r2SCAN+D3(BJ) run on AlN (P42/mnm) finished: average volume per atom = 11 Å³ per atom [experimental value: AlN (P63mc): volume = 10.43 Å³/atom (diffraction)]
HSE06+D3(BJ) run on ordered Hf₀.₂₅Zr₀.₅Ti₀.₂₅S₂ (P3̄m1) finished: calculated largest energy gap near the Fermi level = 1.237 eV, calculated E_gap (HOMO-LUMO) = 1.237 eV
DFT-r2SCAN run on Sn₆Pd₄La, (001) slab, thickness t ≈ 10 Å (ordered-cell indices) (remark: doubtful) finished: electronic density of states near the Fermi level (within about 0.2 eV) = 0.358 states/eV per atom
SevenNet-l3i5 (machine-learned potential) run on AgCu9 (P4/m) finished: bulk modulus B_0 = 139 GPa
DFT-r2SCAN run on Sn₃Ge₄S₃Te₄ (Cm), point defect v(Ge)⁰ (site 1 of 4), 42-atom simulation cell finished: mean radial shift ⟨Δr⟩ of the defect's first neighbours (negative if inward) = 0.138 Å, maximum change in position of a host atom = 0.427 Å
DFT-PBEsol run on rock-salt AlP (Fm-3m) (remark: doubtful) finished: electronic density of states near the Fermi level (within about 0.4 eV) = 0.344 states/eV per atom
r2SCAN+D3(BJ)-ATM run on VSr₃Si₂O₈ (P3̄m1) finished: calculated largest energy gap near the Fermi level = 2.158 eV, calculated E_gap (HOMO-LUMO) = 2.158 eV
optB88-vdW run on AuPd₉Mg₄P₄ (Cm), dopants on nearby sites finished: electronic density of states near the Fermi level (within about 0.4 eV) = 0.262 states/eV per atom
DFT-r2SCAN run on In₂CdS₂Se₂ (C2), point defect v(Cd)⁰, 35-atom simulation cell, with respect to the elemental phases finished: defect formation enthalpy ΔH_f = 4.0 eV
HSE06+D3(BJ) run on Sn₅CdO₆ (P1), point defect Bi(Sn) (site 3 of 5), 1 out of 15 finished: calculated largest energy gap near the Fermi level = 0.656 eV, calculated E_gap (HOMO-LUMO) = 0.000 eV
SG4 run on InTi₈ (I4/mmm), (001) surface, 7.8 Å thick layer (remark: doubtful: it includes the strain energy of another functional's geometry) finished: γ_surf = 1.9 J/m^2
mBEEF run on wolframite-type MgMoO4 (P2/c), (010) surface, 17.1 Å film finished: conduction band minimum below the vacuum level = 4.2 eV
DFT-PBEsol run on ordered PtS₀.₇₅Se₀.₇₅Te₀.₅ (P1), point defect Ga(Pt) (next to 5 S and 1 Se), 1 out of 8 (remark: doubtful: it includes the strain energy of another functional's geometry) finished: energy of substitution = -0.6 eV
DFT-PBEsol run on VCr2Pd (Ama2) (remark: doubtful) finished: magnetic moment = 0.1 Bohr magnetons per atom
DFT-PBEsol run on PtZn8 (I4/mmm) finished: electronic density of states near the Fermi level (within about 0.4 eV) = 0.269 states/eV per atom
DFT-PBEsol run on Cr₂YbSi₂ (I4/mmm) (remark: doubtful) finished: electronic density of states near the Fermi level (within about 0.4 eV) = 2.279 states/eV per atom
HSE12s run on ordered AlP₀.₈Sb₀.₂ (Cm), (010) surface, 7.9 Å thick layer finished: calculated direct band gap = 1.867 eV
DFT-r2SCAN run on NiAg₂Sr₂O₂Se₂ (I4/mmm), (100) surface, 5.9 Å thick layer (remark: doubtful: the cell's symmetry or starting geometry may have kept it from a lower structure) finished: γ_surf = 1.0 J/m^2
HSE06+D3 run on ZnPbTe₂ (P3m1), 2D sheet, 2-layer finished: avg. NN distance r_NN = 2.776 Å, vertical distance between the top and bottom atoms = 13.90 Å, mean interlayer distance = 8.211 Å
DFT-r2SCAN run on Ge₄C (P1̄), point defect Bi(Ge) (site 1 of 4), 1 out of 24 finished: electronic density of states near the Fermi level (within about 0.4 eV) = 0.113 states/eV per atom
optB88-vdW run on In₂Pt (Fm3̄m) finished: electronic density of states near the Fermi level (within about 0.4 eV) = 0.426 states/eV per atom
DFT-PBEsol run on Al₂GaAs₃ (Pmn2₁), (010) surface, 12.1 Å thick layer finished: ionization potential (IP) = 5.1 eV
BLYP run on WGeSi (I4mm), neutral O interstitial, 36-atom cell, from the pure elements (remark: doubtful: it includes the strain energy of another functional's geometry) finished: defect formation enthalpy ΔH_f = 1.9 eV
DFT-PBEsol run on BiNi₂SbO₈ (Imm2) finished: electronic density of states near the Fermi level (within about 0.4 eV) = 0.303 states/eV per atom, spin polarization near the Fermi level = -21.74 %, largest on-site spin moment = 0.787 μB, NiBiO₄–NiSbO₄ mixing energy (I41md endmembers as reference) = 6.193 meV/atom